PET-OMat-S (machine-learned potential) run on In4NPAs2 (P1, #1) finished: bulk modulus B_0 = 59 GPa
PBE run on Zn2SiO4 (I-42d, #122), biaxially strained by -3% in the (001) plane finished: strain energy = 8.910 meV/atom, average in-plane stress (tensile positive) = -3.678 GPa
PET-OMat-S (machine-learned potential) run on ordered Mg0.5Hg0.5Se (R3m, #160), biaxially strained by -2% in the (10-10) plane finished: volume per atom = 28.2 Å³ per atom
SCAN run on Cu2PbO2 (C2/c), -2.25% biaxial strain in the (010) plane finished: calculated lowest direct bandgap = 0.903 eV [measured: unstrained Cu2PbO2 (C2/c): band gap 1.7 eV (powder, optical measurement)]
HSE06@PBE run on InP, uniaxially strained by -0.75% along [110] finished: calculated lowest direct bandgap = 1.232 eV [measured: unstrained InP (cubic (-43m), F-43m): band gap 1.35 eV]
PBEsol run on Sn5Ge3 (Cm), Cm order with 75% unlike pairs finished: volume per atom = 30.0 Å³ per atom
PBEsol+U run on TiSiO4 (F-43m) finished: volume per atom = 20.7 Å³ per atom
MACE-MPA-0 (machine-learned potential) run on Co2OS (P3m1, #156) (remark: doubtful: it relaxed to a cell whose proportions differ from the given one's by over 8%) finished: bulk modulus B_0 = 72 GPa
LDA run on ErZnPb (F-43m) (remark: not the ground state) finished: N(E) within ~0.2 eV of E_F = 5.377 states/eV per atom, average Fermi velocity = 0.365 10⁵ m/s, spin polarisation of the electronic states near the Fermi level = -95.95 %, largest local spin magnetic moment μ_spin = 2.291 μ_B
WC run on Sn3SrBa2O9 (P-3m1, #164), at the lattice parameters of Ba2SrTi3O9 finished: m_h* (harmonic average over directions) = 0.945 mₑ
revPBE run on TaTiS4 (Cmmm, #65) finished: N(E) within ~0.2 eV of E_F = 0.474 states/eV per atom
r²SCAN run on ordered In0.5GaAl0.5O3 (Cm, #8) finished: m_h* (harmonic average over directions) = 2.763 mₑ
PBEsol run on SnSi4Ge5 (I-4m2), -3.6% biaxial strain in the (001) plane finished: strain energy = 26.61 meV/atom, average in-plane stress (tensile positive) = -5.391 GPa
PBEsol run on ordered Bi2S1.5Te1.5, 2D sheet, in-plane uniaxial ε = +2%, ⊥ shortest lattice translation finished: m_h* (harmonic average over directions) = 0.665 mₑ, strain energy = 1.793 meV/atom, 2D uniaxial stress σ (positive in tension) = 1.077 N/m
PBEsol run on RbF (Fm-3m), on the lattice of KF finished: mean distance to the closest neighbouring atom = 2.649 Å, mean Rb-site bond distance (CN = 6) = 2.649 Å
LDA run on SnZrS2Se2 (P3m1, #156) finished: formation energy per atom = -1.02 eV/atom
PBE0@PBE run on ordered AlP0.5As0.25Sb0.25 (Pmm2, #25), uniaxially strained by +3% along [001] finished: calculated band-gap energy = 1.57 eV
PBEsol run on Ag5PS4Cl2 (Amm2), +1.12% shear strain between [001] and [100] finished: calculated lowest direct bandgap = 1.583 eV
PBE run on ordered In0.5Al0.5P (R3m, #160), biaxially strained by -1% in the (0001) plane finished: calculated band-gap energy = 1.16 eV [measured: In0.5Al0.5P (alloy, F-43m): smallest direct gap 2.61 eV (film, 6e+17 carriers per cm³, p-type cladding layer in laser structure, photoreflectance)]
r²SCAN run on In2Sc2YN5 (R3m, #160) finished: electron effective mass m* = 0.42 mₑ
GFN1-xTB (tight binding) run on beta-tin Si, +2% biaxial strain in (001), no Poisson relaxation finished: N(E) within ~0.2 eV of E_F = 0.548 states/eV per atom, average Fermi velocity = 7.930 10⁵ m/s, strain energy = 11.00 meV/atom, average in-plane stress (tensile positive) = 4.723 GPa
MACE-MPA-0+D3(BJ) (machine-learned potential) run on BeBrCl (Pbam), -1% uniaxial strain along [001] finished: strain energy = 0.388 meV/atom, stress along the uniaxial loading direction (positive for tension) = -0.488 GPa
SevenNet-l3i5 (machine-learned potential) run on SnHgGeO (R3m, #160) finished: formation energy per atom = -0.19 eV/atom
MACE-MPA-0 (machine-learned potential) run on SnCoCu2Se4 (Fmm2, #42), uniaxially strained by -1.5% along [001] finished: strain energy = 0.456 meV/atom, stress along the uniaxial loading direction (positive for tension) = -0.405 GPa